Task: estimate the r2SCAN+rVV10 result for RbHSe·H2O [Cmc21, No. 36].
Answer: average volume per atom 17.4 A^3/atom

Q: What does r²SCAN give for Cr2S3 [Fddd]?
A: The average volume per atom is 17.7 A^3/atom.

When Cs2HfI6 (Fm-3m) is measured, the volume is 43.46 Å³/atom (diffraction).
Q: What does r²SCAN give for caesium hafnium iodide (Cs2HfI6) [Fm-3m, No. 225]?
A: The average volume per atom is 45.7 A^3/atom.

Task: estimate the r2SCAN+U result for Sm2FeMoO6 [P21/c, No. 14].
Answer: average volume per atom 12.3 A^3/atom

Task: estimate the r²SCAN result for PdCuAuZn [P4/nmm, No. 129].
Answer: average volume per atom 14.3 A^3/atom

Q: What does r2SCAN+rVV10 give for TaRhSn [P63/mmc]?
A: The average volume per atom is 17.0 A^3/atom.

Q: What does r²SCAN give for Cr2Ir3 [P-3m1, No. 164]?
A: The average volume per atom is 13.8 A^3/atom.

Q: What does r²SCAN give for HfRhIr [Pnma, No. 62]?
A: The average volume per atom is 15.9 A^3/atom.